At the vdW-DF3-opt2 level, Bi$_2$Na$_3$Rb$_2$Cs (R$\bar{3}$m, No. 166) shows a formation energy of -0.4 eV/atom. According to hybrid DFT (HSE06), AlZrSc$_2$C (P4/mmm, No. 123) has a density of states within about 0.2 eV of the Fermi level of 0.317 states/eV per atom. According to PET-OMAD-S (machine-learned potential), GaTa$_3$C$_2$ (P6$_3$/mmc, No. 194) has a volume of 13 Å³/atom. At the DFT (PBEsol) level, Al$_3$ZnZr$_2$ (R$\bar{3}$m, No. 166) shows a lowest optical phonon at the zone centre (negative if imaginary) of 123.5 cm⁻¹. At the DFT (r2SCAN) level, CsNaSn2Cl6 (R3, #146) (remark: doubtful: two programs disagree under PBEsol) shows a lattice constant c of 18.86 Å. At the DFT (r2SCAN) level, Zn$_6$Mo (Fm$\bar{3}$m, No. 225) shows a volume of 16 Å³/atom. At the DFT (r2SCAN) level, MgCdSSe (R3m, No. 160) (biaxially strained by -0.75% in the (0001) plane) shows a lowest optical phonon at the zone centre (negative if imaginary) of 30.11 cm⁻¹, a mean electronic relative permittivity of 4.914 and a long-wavelength refractive index (mean over directions) of 2.217. At the DFT (r2SCAN) level, CdLiAs (P6$_3$mc, No. 186) shows a calculated smallest direct gap of 0.229 eV. According to PBE0, Rb2AgCuTe2 (P-6m2) (on the lattice of K2AgCuTe2) has a calculated band gap of 2.2 eV. At the DFT (LDA) level, In$_3$Ir$_2$Sc$_3$ (P$\bar{6}$2m, No. 189) (in the Ti$_3$Ir$_2$In$_3$ lattice) shows a density of states within about 0.2 eV of the Fermi level of 0.602 states/eV per atom. According to mTASK, YInTe$_2$ (R3m, No. 160) has a calculated band gap of 1.0 eV. At the HISS level, SrAs$_3$ (C2/m, No. 12) shows a calculated band gap of 1.2 eV. At the SCAN level, Rh$_2$Cu (P$\bar{3}$m1, No. 164) shows a calculated band gap of 0.0 eV. At the DFT (PBEsol) level, stannite-type SnCdCu$_2$Se$_4$ (remark: without LO-TO splitting) shows a highest zone-center phonon of 224 cm-1. According to vdW-DF-C09, SnCr$_3$Ge$_2$ (P6/mmm, No. 191) has a density of states within about 0.2 eV of the Fermi level of 0.907 states/eV per atom. At the PBEsol+DMFT level, MnCaF$_6$ (R$\bar{3}$, No. 148) (biaxially strained by +1.5% in the (0001) plane) shows a largest lasting moment of a d shell in the paramagnet of 2.944 μB and a largest instantaneous moment of a d shell of 3.092 μB. According to hybrid DFT (HSE06), Zn$_3$PbSe$_4$ (R3m, No. 160) has a volume of 26 Å³/atom. According to DFT (PBEsol), Ru$_6$Hf$_2$B (Fm$\bar{3}$m, No. 225) has a density of states within about 0.2 eV of the Fermi level of 1.204 states/eV per atom, a shear modulus (Hill average) of 106.6 GPa, a Young's modulus (Hill average) of 282.0 GPa, an elastic constant C11 of 375.1 GPa, an elastic constant C12 of 209.0 GPa and an elastic constant C44 of 126.0 GPa. According to DFT (LDA), Mg2C3 (Pnnm) (-3.6% biaxial strain in the (001) plane) has a lowest optical phonon at the zone centre (negative if imaginary) of 100.8 cm⁻¹, a mean electronic relative permittivity of 5.694 and a long-wavelength refractive index (mean over directions) of 2.386. According to DFT (r2SCAN), SrYAgSe3 (Cmcm) has a formation energy of -1.8 eV/atom. At the DFT (r2SCAN) level, PbCdF$_6$ (R$\bar{3}$, No. 148) (biaxially strained by +1.5% in the (0001) plane) shows a lowest optical phonon at the zone centre (negative if imaginary) of 95.39 cm⁻¹. At the DFT (r2SCAN) level, MgTe (F-43m) (+0.8% biaxial strain in the (001) plane) shows a volume of 34 Å³/atom. In the lab, unstrained MgTe (P63mc) shows a volume of 32.42 Å³/atom (diffraction). At the hybrid DFT (HSE06) level, Sn$_2$ZnFeO$_6$ (R3, No. 146) shows a magnetic moment of 0.4 μB/atom. At the hybrid DFT (HSE06) level, SnSe$_2$ (I$\bar{4}$2d, No. 122) (uniaxially strained by -3% along [110]) shows a volume of 33 Å³/atom. In experiments on unstrained SnSe2 (P-3m1), the volume is 25.64 Å³/atom (diffraction). According to MACE-MPA-0 (machine-learned potential), MgGa2As2O7 (R32) has a volume of 14 Å³/atom. At the TPSS level, AlCo$_3$Hf$_2$ (R$\bar{3}$m, No. 166) shows a density of states within about 0.2 eV of the Fermi level of 0.769 states/eV per atom. At the DFT (PBEsol) level, GaIn$_4$PAs$_4$ (Imm2, No. 44) shows a bulk modulus of 60 GPa. According to DFT (PBEsol), CuNiMo (P$\bar{6}$m2, No. 187) has an elastic constant C13 of 123.5 GPa, an elastic constant C33 of 499.9 GPa, an elastic constant C44 of 77.65 GPa, a Poisson's ratio (Hill average) of 0.299, a longitudinal speed of sound in a polycrystal of 6.255 km/s and a transverse speed of sound in a polycrystal of 3.346 km/s. According to WC+SOC, CaSnS2 (P4/mmm) (-3% biaxial strain in the (001) plane) has a calculated band gap of 0.2 eV. At the DFT (r2SCAN) level, MoFeMn$_2$O$_6$ (R3, No. 146) (remark: doubtful) shows a volume of 10 Å³/atom. According to SevenNet-l3i5 (machine-learned potential), NbRuMo (P3m1) has a volume of 16 Å³/atom. According to PET-OMat-S (machine-learned potential), Mo$_2$VTiO$_6$ (R3, No. 146) (biaxially strained by +2.4% in the (0001) plane) has a lowest optical phonon at the zone centre (negative if imaginary) of 163.7 cm⁻¹.